* NaMgGa$_{4}$ intermetallic (space group Immm): r²SCAN calculated band gap 0.00 eV
* Mg$_{15}$SnB$_{144}$N$_{16}$ (space group R3m): r²SCAN calculated band gap 1.28 eV
* VAl$_{5}$ intermetallic (space group P6$_{3}$22): r²SCAN calculated band gap 0.00 eV
* nickel indium selenide NiIn$_{2}$Se$_{4}$ (space group P$\bar{3}$m1): HSE06 calculated band gap 1.35 eV
* ScIn2Se4 (space group R-3m): r²SCAN calculated band gap 0.00 eV
* copper aluminum oxide CuAl$_{31}$O$_{48}$ (space group R3): HSE06 calculated band gap 3.10 eV
* Ti2Ta2Ni2C (space group I-4m2): r²SCAN calculated band gap 0.00 eV
* copper thallium silicide Cu$_{72}$TlSi$_{23}$ (space group P$\bar{6}$m2), spin polarization neglected: r²SCAN calculated band gap 0.00 eV
* yttrium indium aluminum phosphide YIn$_{23}$Al$_{8}$P$_{32}$ (space group P$\bar{4}$2m): r2SCANh calculated band gap 2.26 eV
* Y$_{2}$Si$_{3}$O$_{3}$N$_{4}$ (space group P2$_{1}$): r²SCAN calculated band gap 3.78 eV
* ilmenite-type MgGeO$_{3}$ (space group R$\bar{3}$): r2SCAN+rVV10 calculated band gap 4.89 eV [measured: MgGeO3 (Pbca): optical gap = 5.68 eV (polycrystal, 295 K, diffuse reflectance)]
* vanadium ruthenium phosphide V$_{15}$RuP$_{64}$ (space group C2): HSE06 calculated band gap 1.01 eV
* AuTa3O8 (space group P21/c): HSE06 calculated band gap 2.75 eV
* NbZn$_{2}$Ga intermetallic (space group P4/mmm): r2SCAN+rVV10 calculated band gap 0.00 eV
* Ba$_{3}$Sb$_{2}$O (space group Cmcm): r2SCAN+rVV10 calculated band gap 0.00 eV
* potassium manganese fluoride K$_{2}$MnF$_{8}$ (space group Pnma): r2SCAN+rVV10 calculated band gap 0.66 eV
* Aurivillius-phase SrBi$_{2}$Ta$_{2}$O$_{9}$ (space group Cmc2$_{1}$): DD-r2SCANH with spin-orbit coupling calculated band gap 4.37 eV [measured: band gap = 3.94 eV (photoconductivity)]
* Sr$_{2}$AlSbO$_{6}$ (space group I4/m): HSE06 calculated band gap 4.16 eV
* lithium beryllium phosphide LiBeP (space group P4/nmm): HSE06 calculated band gap 1.76 eV
* Ca3Al2O6 (space group I4/mmm): evGW0 calculated band gap 5.52 eV
* Sr5Si2P6 (space group Pbam): HSE06 calculated band gap 0.87 eV
* barium chromium fluoride BaCrF$_{5}$ (space group P2$_{1}$2$_{1}$2$_{1}$): r2SCANh calculated band gap 5.15 eV
* lanthanum bismuth scandium oxide La$_{17}$BiSc$_{6}$O$_{36}$ (space group P1): HSE06 calculated band gap 5.00 eV
* Ag$_{2}$BiSbSe$_{4}$ (space group I$\bar{4}$m2): HSE06 calculated band gap 0.00 eV
* potassium platinum silicide KPt$_{3}$Si (space group P4mm): r²SCAN calculated band gap 0.00 eV
* ScSbTe$_{3}$ (space group R3m): HSE06 calculated band gap 0.95 eV
* strontium zinc vanadium oxide SrZn$_{15}$V$_{16}$O$_{48}$ (space group P1): r2SCAN+U calculated band gap 0.93 eV
* Th2S3-type Ti$_{2}$O$_{3}$: HSEsol calculated band gap 0.83 eV [measured: Ti2O3 (R-3c): band gap = 0.1 eV]
* α-BiTaO$_{4}$: DD-r2SCANH with spin-orbit coupling calculated band gap 4.72 eV [measured: BiTaO4 (phase not stated): band gap = 2.6 eV]
* zinc beryllium telluride ZnBeTe$_{2}$ (space group Pna2$_{1}$): HSE06 calculated band gap 2.76 eV
* tantalum aluminum boride Ta$_{5}$Al$_{3}$B (space group P6$_{3}$/mcm): r²SCAN calculated band gap 0.00 eV
* Li$_{3}$BaAg intermetallic (space group P6$_{3}$/mmc): r2SCAN+rVV10 calculated band gap 0.00 eV